Calculated properties

HSE06@PBE gives the (100) surface of In2TeS (Pmn21) (8.4 Å film) an electron affinity of 4.3 eV.

HSE06@PBE predicts that the β-Ga2O3 (100) surface (C2/m) (11.9 Å film) has an electron affinity of 4.4 eV. In the lab, it shows an electron affinity of 4 eV (single crystal, (100) face, photoemission spectroscopy).

PBE0@PBE predicts that the (100) surface of Cs3BrI2 (Cmmm) (6.3 Å film) has an electron affinity of 0.9 eV.

rev-vdW-DF2 gives a freestanding sheet of 3R-S2W (R3m) (2 layers) (remark: doubtful) an electron affinity of 4.0 eV.

HSE06@PBE predicts that a sheet of HfSnMoS6 has an electron affinity of 5.2 eV.

hybrid DFT (HSE06) gives a freestanding sheet of trigonal GaInSe2 (P3m1) (4 layers) (remark: doubtful) an electron affinity of 4.6 eV.

PW91 gives the trigonal Ge2Pb3Si (11-20) surface (P3m1) (4.5 Å film) an electron affinity of 3.9 eV.

hybrid DFT (HSE06) gives In substituting for W in a sheet of WMoS4 (1 in 6) an electron affinity of 5.2 eV.

PBE+D3(BJ) gives the alpha-Li2O (111) surface (10.6 Å film) an electron affinity of 1.0 eV.

HSE06@PBE predicts that a freestanding sheet of beta-GaS (3 layers) has an electron affinity of 3.7 eV.

DFT (LDA) gives the rhombohedral AlGaMgO4 (11-20) surface (R3m) (4.7 Å film) an electron affinity of 4.0 eV.

DFT (PBEsol) predicts that the MgO (001) surface (8.4 Å film) has an electron affinity of 1.6 eV. In the lab, MgO (Fm-3m) shows an electron affinity of 1 eV.

rSCAN gives the rhombohedral BiSb (11-20) surface (R3m) (13.3 Å film) an electron affinity of 4.3 eV.

DFT (PBE) predicts that the (11-20) surface of wurtzite CdSe (P63mc) (4.3 Å film) has an electron affinity of 3.7 eV. In experiments on CdSe (P63mc), the electron affinity is 4.95 eV (approximate value).

rev-vdW-DF2 predicts that a freestanding sheet of monoclinic Ge2SSe (P21/m) (3 layers) has an electron affinity of 3.8 eV.

HSE06@PBE predicts that a sheet of SnPtS4 (P2/m) (2 layers) has an electron affinity of 4.6 eV.